We ran DFT (PBEsol) on Sb₂Sn₂O₇ in Fd3̄m, cubic and found that its electron effective mass is 0.39 m_e.

We ran revPBE on olivine-type lithium cobalt phosphate and found that its largest spin moment on one atom is 2.489 μB. Experimentally, it has an ordered moment of 3.54 μB (olivine, orthorhombic, single crystal, for Co, 2 K, single-crystal neutron diffraction).

When Zn5HgS6 in P3m1 is calculated with DFT-LDA, the calculated smallest direct gap is 0.923 eV.

We ran DFT (PBEsol) on CuIn₄AuSn₄ in C2, monoclinic (under biaxial strain of -0.75% in the (001) plane) (remark: doubtful: the k-mesh, or the interpolation on it, may be too coarse) and found that its density of states within about 0.2 eV of the Fermi level is 0.391 states/eV per atom.

When zinc blende indium arsenide in F4̄3m, cubic (uniaxial strain ∥ [111]: +2%) is calculated with PET-MAD-S 1.6+D3(BJ) (machine-learned potential), the energy relative to the unstrained cell is 2.930 meV/atom and the uniaxial stress, positive in tension is 1.688 GPa.

When EuScAl₈ in C2/m, monoclinic (uniaxial strain ∥ [010]: -2.25%) is calculated with DFT-LDA, the longest distance from Eu to its first shell of neighbours is 3.630 Å and the mean transverse strain is 0.918 %.

We ran hybrid DFT (HSE06) on a nanosheet of GeSb₂STe₃ (ε = +1.6% along the shortest lattice translation, zero transverse strain) (remark: doubtful) and found that its electron affinity is 4.29 eV.

When Al4AsSb3 in I-42m (+2.4% biaxial strain in the (001) plane, other dimensions held) is calculated with SCAN, the electron effective mass is 0.15 m_e.

When LaPtSi in I4₁md, tetragonal is calculated with DFT (PBE), the formation energy is -1.16 eV/atom.

When Al3PAsSb in P3m1 is calculated with hybrid DFT (HSE06), the calculated band gap is 1.15 eV.

When In₄TeSeS₂ in P3m1, trigonal (under biaxial strain of +0.5% in the (0001) plane) is calculated with DFT-LDA (remark: doubtful: the gap is so narrow that the bands may be crossed or inverted), the calculated smallest direct gap is 0.087 eV.

When Al₃Cu₂ in P3̄m1, trigonal is calculated with DFT (PBEsol), the density of states within about 0.2 eV of the Fermi level is 0.261 states/eV per atom, the Drude plasma energy (mean over directions) is 6.160 eV, the Drude plasma energy (in the basal plane) is 6.366 eV, the Drude plasma energy (along c) is 5.725 eV, the resistivity times mean free path, ρλ (mean over directions) is 13.09 10⁻¹⁶ Ω m² and the resistivity times mean free path, ρλ (in the basal plane) is 12.53 10⁻¹⁶ Ω m².

We ran DFT (PBEsol) on GaInO3 in C2/m (at 8 GPa) and found that its lattice constant a is 11.00 Å, its lattice constant b is 3.099 Å, its lattice constant c is 6.620 Å, its density is 7.012 g/cm³, its mean distance to the nearest neighbour is 1.950 Å and its shortest distance from In to its first shell of neighbours is 2.043 Å.

We ran DFT (r2SCAN) on Si₇Ge₃Sn₄ in R3m, rhombohedral (under 1.5 GPa) and found that its volume is 24.0 Å³/atom.

When rhombohedral germanium telluride (under biaxial strain of -0.8% in the (0001) plane) is calculated with DFT (PBE), the volume is 27.7 Å³/atom. As measured, unstrained GeTe (Fm-3m) has a volume of 27.16 Å³/atom (diffraction).

We ran PET-OMAD-S (machine-learned potential) on magnesium silicon nitride (MgSiN₂) in R3m, rhombohedral and found that its volume is 10.9 Å³/atom.

We ran r2SCAN+rVV10 on Ga₅AlAs₆ in P3m1, trigonal and found that its calculated smallest direct gap is 1.032 eV.

When Sn₃PtS₆Se₂ in Cm, monoclinic (under 1 GPa) is calculated with r2SCAN+D3(BJ), the longest distance from Sn to its first shell of neighbours is 2.676 Å and the change in volume is -3.118 %.

We ran MS2 on a sheet of Hf3SeS5 and found that its ionization potential is 6.41 eV.

When AuCuSb in Pmm2 (-1.5% biaxial strain in the (001) plane, other dimensions held) is calculated with DFT (r2SCAN), the density of states within about 0.2 eV of the Fermi level is 0.333 states/eV per atom.

When wurtzite copper(I) iodide in P6₃mc, hexagonal (+3% [0001] uniaxial strain, lateral dimensions fixed) is calculated with PBEsol0, the calculated band gap is 2.37 eV. When unstrained CuI (F-43m) is measured, the band gap is 2.95 eV (298 K).

We ran MACE-MPA-0 (machine-learned potential) on YAl₃O₆ in C2/m, monoclinic and found that its volume is 11.7 Å³/atom.

When YSc₆N₇ in C2/m, monoclinic (under biaxial strain of -1% in the (010) plane) is calculated with DFT (PBEsol), the volume is 11.5 Å³/atom.

We ran DFT (PBEsol) on BaPI in Cc (+2.4% biaxial strain in the (100) plane) and found that its longest distance from Ba to its first shell of neighbours is 3.512 Å and its strain normal to the (100) plane is -2.914 %.

We ran DFT (r2SCAN) on In₅P₂Sb₃ in Imm2, orthorhombic (uniaxial strain ∥ [010]: +2%) and found that its longest distance from P to its first shell of neighbours is 2.626 Å and its mean transverse strain is -0.519 %.

When InAlO₃ in R3c, rhombohedral is calculated with DFT (PBEsol), the volume is 10.2 Å³/atom.

When cesium hexafluorobismuthate (CsBiF₆) in R3̄, rhombohedral is calculated with DFT (PBE), the calculated band gap is 2.92 eV.

We ran hybrid DFT (HSE06) on lead titanate (PbTiO₃) in R3m, rhombohedral and found that its calculated smallest direct gap is 3.671 eV.

When GeSi7 in R3m (-1% biaxial strain in the (0001) plane) is calculated with DFT-LDA, the strain normal to the (0001) plane is 0.444 %.

When HgIn in R-3m (+2.4% biaxial strain in the (0001) plane) is calculated with DFT (PBEsol) (remark: doubtful), the energy relative to the unstrained cell is 4.789 meV/atom.

When Ga₂AlSbAs₂ in P3m1, trigonal (uniaxial strain ∥ [112̄0]: -3%) is calculated with DFT (PBE), the lowest optical phonon at the zone centre (negative if imaginary) is 46.64 cm⁻¹.

We ran HSE06@PBE on Mo₄S₅Te₃ in Pm, monoclinic (+3% [010] uniaxial strain, lateral dimensions fixed) and found that its calculated smallest direct gap is 1.515 eV.